Computed values

compound; symmetry; case; theory; remark; electron effective mass m* [m_0]; observed
SnGeSiO6; P2; -; GGA-PBE; -; 0.49; -
CsLuTi2O6; Amm2; P = 6 GPa; AM05; -; 1.39; -
Ruddlesden-Popper Sr2ZrO4; I4/mmm; -; GLLB-SC; doubtful; 0.62; -
S3Cl2 (dichlorotrisulfane); P21/c; -; PBE+D3(BJ); doubtful; 0.92; -
ordered MoS0.5Se1.5; P-3m1; +1.5% biaxial strain in (0001), no Poisson relaxation; PBE+D3(BJ); -; 0.66; -
Hg2BrI; I4mm; -; DFT-LDA; -; 0.23; -
SrCaCd4P4; C2/m; -; GGA-PBEsol; -; 0.10; -
MgP2SnS6; -; isolated sheet, +0.8% in-plane biaxial strain; GGA-PBEsol; -; 0.69; -
BaCaW2O8; I-4; -; GGA-PBEsol; doubtful; 2.05; -
HgSO4 (mercury(II) sulfate); F-43m; -; GGA-PBE; -; 0.44; -
rock-salt SrO; Fm-3m; -; GGA-PBEsol; -; 0.50; electron mass 0.77 m_e (polaron, Hall mobility)
Ga4Se3S; P3m1; -4.5% biaxial strain in the (0001) plane, other dimensions held; r²SCAN+rVV10; -; 0.47; -
Ba2ZrTiO6; Pmm2; -; GGA-PBEsol; doubtful; 0.93; -
CdSnGe2O7; C2; +1% [100] uniaxial strain; GGA-PBEsol; -; 0.24; -
Ba3ZrHf2O9; P-3m1; -; GGA-PBE; -; 0.49; -
layered perovskite Na2La2Ti3O10; -; -; r2SCAN meta-GGA; -; 0.64; -
WMoS2Se2; P-6m2; -; DFT-LDA; -; 0.49; -
LaY2AlO6; P3m1; -; GGA-PBEsol; -; 0.58; -
ScTaO4 (scandium orthotantalate); P21/c; -; RPBE; -; 1.44; -
cubic strontium titanium trioxide; Pm-3m; -1% [110] uniaxial strain; r²SCAN+rVV10; -; 0.59; SrTiO3 (Pm-3m): electron mass 1.5 mₑ (a cyclotron mass, at a low temperature, by quantum oscillations, on electron-doped single crystals)
marcasite-type ruthenium diarsenide; Pnnm; -; r2SCAN meta-GGA; -; 0.76; -
ordered Sn0.5Si0.5O2; F-43m; -; WC; -; 0.45; -
AuSbV2O7; C2; +3% biaxial strain in (001), no Poisson relaxation; GGA-PBEsol; doubtful; 2.04; -
LiLa2FeO6; R-3; +2.4% biaxial strain in (0001), no Poisson relaxation; r2SCAN meta-GGA; -; 1.66; -
Sr2HfZrO6; P4/mmm; cell parameters taken from Ba2HfZrO6; GGA-PBE; -; 0.51; -
AlCdInO4; R3m; -; DFT-LDA; -; 0.24; -
Ga2AlSb3; I-4m2; -; DFT-LDA; -; 0.04; -
Ba2LaTaO6; R-3; +4.5% equibiaxial strain in (0001); r2SCAN meta-GGA; -; 0.72; -
Mg2GeSiN4; Pc; +3% shear, axes [100] and [010]; GGA-PBEsol; -; 0.30; -
Sc3In2AlN6; C2/m; +3% equibiaxial strain in (001); DFT-LDA; doubtful; 0.63; -
ZB gallium monoarsenide; -; -2.4% equibiaxial strain in (001); GLLB-SC; -; 0.04; unstrained GaAs (cubic, F-43m): electron mass 0.067 m_e (300 K)
ordered In0.25Ga0.75P; R3m; +2.4% [1-100] uniaxial strain; GGA-PBE; -; 0.08; -